Simulation summary

MnFeGe4 in I422 by DFT (PBE) → average DOS within approximately ±0.2 eV of the Fermi level 0.524 states/eV per atom, spin polarization near the Fermi level -22.51 %, maximum local spin moment 1.360 Bohr magnetons
PtIn₂ intermetallic in Fm3̄m by DFT (PBEsol) → V/N 22 Å³ per atom; vs measured: volume = 21.37 Å³/atom (diffraction)
BaCdAsF in P4/nmm by r2SCAN meta-GGA → V/N 23 Å³ per atom
PtAu intermetallic in R3̄m by PBE+rVV10L → average DOS within approximately ±0.2 eV of the Fermi level 0.602 states/eV per atom, average vF 6.241 10⁵ m/s
Cs2TeI6 in Fm-3m by PW91 → calculated band-gap energy 1.1 eV; vs measured: optical gap = 1.59 eV (approximate, UV-visible diffuse reflectance)
Ge₂CO₆ in C222 by HSE06@PBE → calculated band-gap energy 5.2 eV
CuInPI in I2₁2₁2₁, ε_biax = +1.5% in the (100) plane by DFT (PBEsol) → d_max from I to its first coordination shell 3.023 angstrom, strain along the (100) plane normal -1.949 %
RuCo4Si10 in R-3m, +3% uniaxial strain along [0001], other dimensions held by PET-OMat-S (machine-learned potential) → elastic strain energy 8.061 meV per atom, σ (uniaxial, tension positive) 6.252 GPa
Zr₂N₂O in I4/mmm by PBE+U → calculated band-gap energy 1.5 eV
GaAlO3 in Cm, -2% uniaxial strain along [001] by DFT (PBEsol) → elastic strain energy 3.238 meV per atom, σ (uniaxial, tension positive) -4.965 GPa
ZrSSe, sheet, fixed TiSSe cell by HSE06 hybrid DFT (remark: doubtful: this k-mesh is coarse for a metal) → E_vac − EF 5.4 eV
Zr2Nb4C3 in P-3m1 by DFT (PBE) → V/N 15 Å³ per atom